DFT results

| formula | symmetry | measured | method | remark | result |
|---|---|---|---|---|---|
| Pnma GdAlO3(001) on P-3m1 Hf2N2S(01-11) | - | - | r²SCAN+rVV10 | - | W_sep 1.34 J m-2; shortest film–substrate distance 2.06 Å; interface dipole barrier -0.484 eV |
| rhombohedral Zr3O (0001) on a hexagonal TaSi2 (0001) substrate | - | - | r²SCAN+rVV10 | - | W_sep 4.67 J m-2; shortest film–substrate distance 2.55 Å; work function difference (Zr3O minus TaSi2) 0.167 eV |
| Sc5Ti3N8 | R-3m, no. 166 | - | r2SCAN meta-GGA | - | net spin moment 0.00 Bohr magnetons per atom |
| Ru(0001) on BeO(10−10) (wurtzite structure) | - | - | r²SCAN+rVV10 with HSE06 band edges | - | n-type SBH 5.46 eV |
| monoclinic MoO2 (100) on an orthorhombic TaVO5 (100) substrate, fit 2 | - | - | r²SCAN+rVV10 | - | shortest film–substrate distance 2.05 Å; interface dipole barrier -1.49 eV |
| Im-3m W(100) on Pca21 HfO2(100) | - | - | r²SCAN+rVV10 with HSE06 band edges | this method failed a lab check: a barrier's change between two metals on one substrate | n-type SBH 1.82 eV; p-type SBH 4.22 eV |
| body-centered cubic W (100) on a wurtzite-stannite Cu2HgSiS4 (110) substrate | - | - | r²SCAN+rVV10 | - | shortest film–substrate distance 2.34 Å; interface dipole barrier -0.0582 eV |
| cubic MgSe (100) on a rhombohedral CaUO4 (01-12) substrate | - | - | r²SCAN+rVV10 | - | W_sep 0.602 J m-2; shortest film–substrate distance 2.05 Å; interface dipole barrier 0.515 eV |
| Bi(0001) on ZrO2(100) (polar orthorhombic hafnia structure) | - | - | r²SCAN+rVV10 | - | interlayer distance at the interface 2.37 Å |
| rhombohedral Bi2GeTe4 (0001) on a tetragonal PbF4 (001) substrate | - | - | r²SCAN+rVV10 | - | W_sep 0.487 J m-2; shortest film–substrate distance 2.68 Å; interface dipole barrier -3.59 eV |
| monolayer GaSe on W(110) | - | - | r²SCAN+rVV10 with HSE06 band edges | the sheet didn't stay whole; this method failed a lab check: a barrier's change between two contacts, against spectra | n-type SBH 1.32 eV; p-type SBH 1.66 eV |
| cubic CdTe (100) on an orthorhombic Te2SO7 (010) substrate | - | - | r²SCAN+rVV10 | - | W_sep 0.184 J m-2; shortest film–substrate distance 2.75 Å; interface dipole barrier 0.325 eV |
| tetragonal MoB (001) contact to high-temperature BaSiO3 (001) | - | - | r²SCAN+rVV10 with HSE06 band edges | this method failed a lab check: a barrier's change between two metals on one substrate | n-type SBH 2.17 eV; p-type SBH 4.29 eV |
| Fe4Si | I4/m, no. 87 | - | r2SCAN meta-GGA | - | formation enthalpy -0.12 eV per atom |
| 6H SiC(0001)B on P-3m1 ZrS2(0001) | - | - | r²SCAN+rVV10 | - | W_sep 0.735 J m-2; shortest film–substrate distance 2.19 Å; interface dipole barrier -0.322 eV |
| Sc4Pb2O | I4/mmm, no. 139 | - | r²SCAN+rVV10 | - | adhesion energy per unit area on Al(111) calculated with r2SCAN+rVV10 1.61 J m-2; r2SCAN+rVV10 interfacial energy with Al(111) 0.38 J m-2; wetting ratio Wad/2γ with Al(111) (r²SCAN+rVV10) 0.734 |
| a-B0.8Sr0.2O1.4/4H-SiC | - | - | dielectric-dependent PBE0 | a learned potential made the glass | calculated insulator band gap 8.38 eV |
| P63mc MoN(10-10) on R-3m NaHoS2(10-14) | - | - | r²SCAN+rVV10 | - | shortest film–substrate distance 2.38 Å; interface dipole barrier 1.02 eV |
| R-3m RbLuS2(0001) on F-43m ZnS(110), fit 2 | - | - | r²SCAN+rVV10 with HSE06 band edges | - | valence band offset (RbLuS2 relative to ZnS) 3.28 eV; conduction band offset (RbLuS2 relative to ZnS) 3.10 eV |
| CsCl-type ErMg (110) on a cubic CeO2 (110) substrate | - | - | r²SCAN+rVV10 | - | shortest film–substrate distance 2.10 Å; interface dipole barrier 0.450 eV |
| face-centered cubic Pt (100) on an orthorhombic HfSi (210) substrate, fit 3 | - | - | r²SCAN+rVV10 | - | W_sep 4.86 J m-2; shortest film–substrate distance 2.24 Å; work function difference (Pt minus HfSi) 1.56 eV |
| cubic HfC (100) on a fcc Cu (111) substrate, fit 4 | - | - | r²SCAN+rVV10 | - | W_sep 2.48 J m-2; shortest film–substrate distance 2.05 Å; work function difference (HfC minus Cu) -0.681 eV |
| I41/amd BaCu2O2(101) on P63/mmc BN(0001) | - | - | r²SCAN+rVV10 with HSE06 band edges | - | valence band offset (BaCu2O2 relative to BN) 3.12 eV; conduction band offset (BaCu2O2 relative to BN) 0.188 eV |
| B1 CeSb | - | formation enthalpy -1.306 eV/atom (calorimetry) | r2SCAN meta-GGA | - | formation enthalpy -1.41 eV per atom |